DFT results

Task: estimate the DFT (r2SCAN) result for C15 ZrFe2 (Fd-3m) (-1% biaxial strain in the (001) plane).
Answer: calculated electronic band gap 0.0 eV

Task: estimate the r2SCAN-L result for Ru2CoPt4Cu (P4/mmm) (-1.5% biaxial strain in the (001) plane).
Answer: calculated electronic band gap 0.0 eV

Task: estimate the PBEsol+D3 result for monoclinic Mg<sub>3</sub>Ga<sub>2</sub>P<sub>4</sub> (C2/c) (external pressure of 6 GPa).
Answer: calculated electronic band gap 0.5 eV

Task: estimate the hybrid DFT (HSE06) result for Li3AuI4 (Amm2) (on the lattice of Li3AgI4).
Answer: calculated electronic band gap 2.7 eV

Q: What does PBE0 give for monoclinic Ba<sub>2</sub>SrTi<sub>3</sub>O<sub>9</sub> (Cm)?
A: The calculated electronic band gap is 4.3 eV.

Task: estimate the revTPSS result for trigonal Cu<sub>2</sub>GaAlO<sub>4</sub> (P-3m1) (-0.8% (0001) biaxial strain).
Answer: calculated electronic band gap 1.3 eV
Experiment gives unstrained CuAl0.5Ga0.5O2 (alloy, R-3m) a band gap of 2.84 eV (optical absorption).

Task: estimate the HSE12s result for Fe7Co (I4/mmm).
Answer: calculated electronic band gap 0.0 eV

Task: estimate the DFT (LDA) result for rhombohedral Mg2HfBiO6 (R3, rhombohedral) (+1.2% biaxial strain in the (0001) plane).
Answer: calculated electronic band gap 0.0 eV

Q: What does hybrid DFT (HSE06) give for trigonal CoNi<sub>4</sub>Ru<sub>2</sub>Al<sub>4</sub> (P3m1) (strained +0.75% in shear between [11-20] and [1-100])?
A: The calculated electronic band gap is 0.0 eV.

Task: estimate the vdW-DF result for cubic PmPo (Fm-3m).
Answer: calculated electronic band gap 0.0 eV

Task: estimate the DFT (r2SCAN) result for monoclinic MgHgS<sub>2</sub> (Cm) (-1% (001) biaxial strain).
Answer: calculated electronic band gap 1.5 eV

Q: What does MS1 give for NbV2Sn (Ama2)?
A: The calculated electronic band gap is 0.0 eV.

Task: estimate the DD-r2SCANH result for trigonal Ga<sub>7</sub>AlSe<sub>5</sub>S<sub>3</sub> (P3m1) (external pressure of 2 GPa).
Answer: calculated electronic band gap 2.0 eV

Task: estimate the N12 result for trigonal BaRhSO<sub>6</sub> (P312) (strained +1.5% in shear between [0001] and [11-20]) (remark: doubtful: the cells may differ in a second way, such as a distortion that only some of them made, so their differences needn't come from the stated change).
Answer: calculated electronic band gap 0.0 eV

Q: What does hybrid DFT (HSE06) give for rhombohedral PoSe<sub>2</sub> (R-3m)?
A: The calculated electronic band gap is 0.7 eV.

Task: estimate the hybrid DFT (HSE06) result for orthorhombic Lu<sub>2</sub>ZnNi<sub>2</sub> (Immm) ([100] axis strained uniaxially by -1.5%).
Answer: calculated electronic band gap 0.0 eV

Q: What does rVV10 give for tetragonal Zr<sub>3</sub>Se<sub>2</sub> (I4/mmm)?
A: The calculated electronic band gap is 0.0 eV.

Task: estimate the LDA (VWN) result for tetragonal Hf<sub>5</sub>N<sub>4</sub> (I4/m).
Answer: calculated electronic band gap 0.0 eV

Task: estimate the DFT (LDA) result for FeZn13 (C2/m) (-1.2% biaxial strain in the (001) plane).
Answer: calculated electronic band gap 0.0 eV

Task: estimate the DFT (r2SCAN) result for rhombohedral AuSn<sub>2</sub>Bi (R-3m).
Answer: calculated electronic band gap 0.0 eV

Q: What does hybrid DFT (HSE06) give for orthorhombic MnV<sub>2</sub>B<sub>4</sub> (Immm)?
A: The calculated electronic band gap is 0.0 eV.

Q: What does hybrid DFT (HSE06) give for triclinic La<sub>4</sub>Ga<sub>3</sub>FeO<sub>12</sub> (P-1) (remark: doubtful: two programs disagree under PBEsol)?
A: The calculated electronic band gap is 3.4 eV.

Task: estimate the hybrid DFT (HSE06) result for tetragonal LaPt<sub>2</sub>GeSb (P4/nmm).
Answer: calculated electronic band gap 0.0 eV

Q: What does AM05 give for trigonal Cs<sub>2</sub>FeF<sub>6</sub> (P-3m1) (ISPIN = 1)?
A: The calculated electronic band gap is 0.0 eV.

Task: estimate the hybrid DFT (HSE06) result for monoclinic Pb5SnSTeSe4 (Cm).
Answer: calculated electronic band gap 0.5 eV

Q: What does hybrid DFT (HSE06) give for Au2ZnSnS4 (I-42m)?
A: The calculated electronic band gap is 0.3 eV.

Q: What does hybrid DFT (HSE06) give for trigonal Cs<sub>2</sub>LiTiCl<sub>6</sub> (P-3m1)?
A: The calculated electronic band gap is 2.6 eV.

Task: estimate the TASK result for LiKSO4 (I-4) (on the lattice of LiAgSO4).
Answer: calculated electronic band gap 9.4 eV

Task: estimate the hybrid DFT (HSE06) result for monoclinic C<sub>6</sub>H<sub>8</sub>Cl<sub>2</sub>N<sub>2</sub>Pd (P2/c).
Answer: calculated electronic band gap 3.0 eV

Task: estimate the DD-RSH-CAM result for C34H26 (P-1) (at 1.5 GPa).
Answer: calculated electronic band gap 2.9 eV

Q: What does HSE12+SOC give for orthorhombic Fr<sub>3</sub>RbCu<sub>4</sub> (Pmmm) (at the lattice parameters of Fr<sub>3</sub>RbAu<sub>4</sub>)?
A: The calculated electronic band gap is 0.0 eV.

Q: What does GW (G₀W₀@HSE06) give for rhombohedral Ga<sub>3</sub>AlN<sub>3</sub>P (R3m) (-1.5% (0001) biaxial strain)?
A: The calculated electronic band gap is 1.2 eV.